Calculated properties

LuAuSn (F-43m) | PET-OMAD-S (machine-learned potential) | cell volume per atom: 23.6 Å^3/atom [expt.: volume 23.58 Å³/atom (diffraction)]
FeNiSi2 (P21), -4.5% (001) biaxial strain, out-of-plane dimension fixed | DFT (PBE) | nearest-neighbor distance averaged over all atoms: 2.243 Å | d_min(Fe–first shell): 2.221 Å | longest Fe–neighbour distance in the first coordination sphere: 2.781 Å
TaVO5 (Pm) | GW (G₀W₀@PBE) | theoretical direct band gap: 2.606 eV
ordered Sc0.5Al0.5N (P4/mmm), [100] axis strained uniaxially by -2% | DFT (PBEsol) | strain energy: 6.082 meV atom⁻¹ | uniaxial stress σ (positive in tension): -9.493 GPa
LaGeSn (I-4m2) | MACE-MPA-0 (machine-learned potential) | formation energy per atom: -0.59 eV per atom
beta-Si3N4 (P63/m), +2% uniaxial strain along [0001] | DFT (PBEsol) | a-axis lattice constant: 7.598 Å | c-axis lattice parameter: 2.969 Å | theoretical density: 3.138 g cm⁻³ | nearest-neighbor distance averaged over all atoms: 1.737 Å | d_min(N–first shell): 1.734 Å | longest N–neighbour distance in the first coordination sphere: 1.755 Å [expt.: unstrained Si3N4 (β, P63/m): a = 7.604 Å (X-ray diffraction), density 3190 kg/m³ (theoretical pore-free density)]
ScInYN3 (C2/m) | PET-OMat-S (machine-learned potential) | formation energy per atom: -1.13 eV per atom
Hf4WC5 (R-3m), -1% equibiaxial strain in (0001) | MACE-MPA-0 (machine-learned potential) | cell volume per atom: 11.9 Å^3/atom
chalcopyrite zinc silicon arsenide, -3% (100) biaxial strain, out-of-plane dimension fixed | DFT (PBEsol) (remark: doubtful) | ε(0): 13.7
orthorhombic silicon diselenide | rev-vdW-DF2 | a-axis lattice constant: 5.974 Å | cell parameter along the b axis: 9.422 Å | c-axis lattice parameter: 5.897 Å | theoretical density: 3.723 g cm⁻³ | nearest-neighbor distance averaged over all atoms: 2.307 Å | shortest Si–X distance (X any atom): 2.307 Å [expt.: a = 6.003 Å (quoted from Pearson's Handbook, on the paper's own axes), density 3.65 g/cm³]
Ba3Hf2SnO9 (P4/mmm) | MACE-MPA-0 (machine-learned potential) | lowest optical phonon frequency at Γ (imaginary shown as negative): 66.73 cm⁻¹
MnPb3Se2Te2 (Pm) | r2SCAN meta-GGA (remark: not the ground state) | direction-averaged hole mass mh (harmonic mean): 0.235 m₀ | maximum spin magnetic moment on a single atom: 4.383 μ_B
SnGe2O6 (C2), +2.4% (001) biaxial strain, out-of-plane dimension fixed | DFT (PBE) (remark: doubtful) | direction-averaged hole mass mh (harmonic mean): 4.503 m₀
In4AsN3 (P-43m) | CHGNet 0.3.0 (machine-learned potential) | cell volume per atom: 19.0 Å^3/atom
Ni2CuSn (Ama2), +1% biaxial strain in the (001) plane | LAK | DOS near EF (about ±0.2 eV): 0.560 states/eV per atom
tantalum disulfide, freestanding sheet | r2SCAN+SOC | DOS near EF (about ±0.2 eV): 0.529 states/eV per atom | average in-plane Young's modulus Y2D: 96.28 N/m